Simulation summary

ZnSe2 (space group Fm-3m) was studied in HSE06 hybrid DFT, where its calculated band gap equals 0.00 eV.
Within HSE12s, a Cr4Ru(100) slab (space group I4/m, #87) (6.4 Å film) is found to have a calculated band gap of 0.00 eV.
Experimentally, bulk Sr2TiO3F2 (P4/nmm) has a band gap of 3.36 eV (powder, 295 K, diffuse reflectance). Within r2SCAN meta-GGA, the (100) surface of Sr2TiO3F2 (space group P4/nmm) (3.8 Å film) is found to have a calculated band gap of 4.37 eV.
a K2Ni3Se4(010) slab (space group Fddd, #70) (10.4 Å film) was studied in r2SCAN meta-GGA, where its calculated band gap equals 0.00 eV.
Within r2SCAN meta-GGA, a SrAu3Sn3(001) slab (space group Pmmn, #59) (9.5 Å film) is found to have a calculated band gap of 0.00 eV.
The (11-20) surface of BeZn2Te3 (space group P3m1) (8.4 Å film) was studied in HSE06 hybrid DFT, where its calculated band gap equals 2.81 eV.
Within OFR2, a V3Rh2Pt(110) slab (space group P4/mmm, #123) (7.6 Å film) is found to have a calculated band gap of 0.00 eV.
a K2PdS2(100) slab (space group Pbam, #55) (6.8 Å film) was studied in HISS, where its calculated band gap equals 2.70 eV.
Ru2AgAu3O10 (space group Pmm2) was studied in PBEsol+DMFT, where its calculated band gap equals 0.00 eV.
Hg2Zn3Se4Te (space group R3m) was studied in r2SCAN meta-GGA, where its calculated band gap equals 0.18 eV.
Within HISS, CuAsSe2 (space group Pna2_1, #33) is found to have a calculated band gap of 0.78 eV.
In4AlGaAs4Sb2 (space group C2/m, #12) was studied in HSE06 hybrid DFT, where its calculated band gap equals 0.00 eV.
Within HISS, a RbKSb2S4(100) slab (space group C2, #5) (19.0 Å film) is found to have a calculated band gap of 2.69 eV.
Within r2SCAN meta-GGA, a Nb4WGe3(100) slab (space group I4/mcm, #140) (10.0 Å film) is found to have a calculated band gap of 0.00 eV.
Within HSE12s, a Pd2In(001) slab (space group Pnma, #62) (16.5 Å film) is found to have a calculated band gap of 0.00 eV.
Within HSE06 hybrid DFT, a La3Ir(100) slab (space group Pnma, #62) (3.7 Å film) is found to have a calculated band gap of 0.00 eV.